First-principles data

Within PBE0@PBE, MgO (space group P4_2/mnm, #136) (uniaxial strain ∥ [001]: -1%) is found to have a computed E_gap of 5.83 eV. Experiment gives unstrained MgO (rock-salt, Fm-3m) a band gap of 8.0 eV (approximate value). TaNbC2 (space group P4/mmm) was studied in rVV10, where its computed E_gap equals 0.00 eV. La2SSe2 (space group P-6m2, #187) was studied in GW (G0W0@PBE), where its computed E_gap equals 1.99 eV. Within GLLB-SC, hexagonal Na3Sb ((0001) plane strained biaxially by -0.8%) is found to have a computed E_gap of 1.93 eV. Experimentally, unstrained Na3Sb (α, P63/mmc) has a band gap of 1.1 eV. t-HfO2 ((001) plane strained biaxially by +3%) was studied in rSCAN, where its computed E_gap equals 4.65 eV. In experiments on unstrained HfO2 (phase not stated), the band gap is 5.8 eV. Within HSE06@PBE, GaAl2BAs4 (space group Cm) (+1.6% uniaxial strain along [100]) is found to have a computed E_gap of 0.93 eV. Within PW91, MnLa2Ba2O6 (space group I4/mmm, #139) is found to have a computed E_gap of 0.00 eV. Within r²SCANh, Na2Se3 (space group Cmc21) is found to have a computed E_gap of 1.26 eV. AuSbS2 (space group P3m1, #156) (pressure: 1 GPa) was studied in PBEsol, where its computed E_gap equals 0.00 eV. Within r²SCAN, β-quartz SiO2 is found to have a computed E_gap of 6.29 eV. In the lab, SiO2 (quartz, P3121) shows a band gap of 9.0 eV (approximate). A sheet of WMoSe4 was studied in GFN1-xTB (tight binding), where its computed E_gap equals 1.64 eV. AlPd3 (space group Pm-3m, #221) (cell parameters taken from Ni3Al) was studied in PBEsol, where its computed E_gap equals 0.00 eV. Within PBE, Nb2TaCaO6 (space group Amm2, #38) ((100) plane strained biaxially by -3%) is found to have a computed E_gap of 0.00 eV. Within TPSS, GaAl3O6 (space group R3) is found to have a computed E_gap of 4.97 eV. Experimentally, GaAl3O6 (alloy, R-3c) has a band gap of 7.88 eV (film, XPS energy-loss onset). Within HSE06@PBE, ZnPbCs2Br6 (space group Pmm2, #25) (pressure: 3 GPa) is found to have a computed E_gap of 2.46 eV. Within PBE, GeSc2S2Te2 (space group I-4m2) is found to have a computed E_gap of 0.37 eV.